DFT results

Calculations on Ba$_2$MnSb$_4$V in I-4m2, No. 119 (+1.5% biaxial strain in the (001) plane) with DFT-PBEsol (remark: not the ground state) yield a magnetization M of 0.59 μB/atom. Calculations on AlAs$_4$Ga$_4$Sb in R3m, No. 160 with SevenNet-0 (machine-learned potential) (remark: without LO-TO splitting) yield an ω$_{max}$(Γ) of 295 cm-1. With SevenNet-l3i5 (machine-learned potential), we obtain for bcc indium (+2% uniaxial strain along [111], other dimensions held) an energy relative to the unstrained structure of 1.057 meV per atom and a σ$_{uniaxial}$ (tensile > 0) of 0.598 GPa. With DFT (LDA), we obtain for AlAsBN in P-6m2, No. 187 a calculated direct gap E$_g$,dir of 0.810 eV. Calculations on Y2InGaO6 in P-6m2 (+2% uniaxial strain along [1-100]) with PET-OMat-S+D3(BJ) (machine-learned potential) yield a cell volume per atom of 13.5 Å³/atom. Calculations on HgS$_2$Zn in P-3m1, No. 164 with PBEsol+D3(BJ) (remark: doubtful: it relaxed to a cell whose proportions differ from the given one's by over 8%) yield a formation enthalpy of -0.44 eV per atom. Calculations on hexagonal cadmium selenide with DFT-PBE yield a cell volume per atom of 29.6 Å³/atom. Measurements on it find a volume of 28.05 Å³/atom (diffraction). With DFT-PBE, we obtain for molybdenum monocarbide in P6$_3$/mmc, No. 194 a cell volume per atom of 10.5 Å³/atom.